DFT results

wurtzite CdS (space group No. 186), ε_biax = +2% in the (0001) plane by LDA => computed smallest direct gap 0.870 eV; vs experiment: unstrained CdS (P63mc): band gap 2.41 eV
CsMgF3 (space group No. 221), uniaxial strain ∥ [111]: -3% by PBE+D3(BJ) => computed smallest direct gap 6.859 eV
ordered Hf0.25Zr0.75O2 (space group No. 115), uniaxial strain ∥ [110]: -2% by revPBE => computed smallest direct gap 4.185 eV
SnCO4 (space group No. 9), (001) in-plane biaxial strain of +2%, no out-of-plane cell relaxation by HSE06@PBE => computed smallest direct gap 4.189 eV
KNaNb2O6 (space group No. 160) by HSE06@PBE => computed smallest direct gap 4.230 eV
CaFCl (space group No. 129), ε_biax = -1.5% in the (001) plane by LDA => computed smallest direct gap 5.311 eV
2H-SnS2, uniaxial strain ∥ [1-100]: +2% by revPBE+D3(BJ) => computed smallest direct gap 1.481 eV; vs experiment: unstrained SnS2 (P-3m1): smallest direct gap 2.88 eV (optical measurement)
PbGeSSe (space group No. 31), shear strain of +3% between the [001] and [100] directions by RPBE => computed smallest direct gap 0.542 eV